With DFT-LDA, we obtain for MgAgSn in F-43m a cell volume per atom of 21 Å3/atom.
Calculations on AlB2-type LuB2 with r2SCAN meta-GGA yield a cell volume per atom of 11 Å3/atom. Experiment gives LuB2 (P6/mmm) a volume of 11.26 Å³/atom (diffraction).
With r2SCAN meta-GGA, we obtain for TaRe2 in P-3m1 a D(E) averaged from about 0.2 eV below to about 0.2 eV above E_F of 0.717 states/eV per atom and a mean Fermi speed of 6.376 10⁵ m/s.
Calculations on W3Nb2 in I4/mmm with r2SCAN meta-GGA yield a bulk elastic modulus of 255 GPa.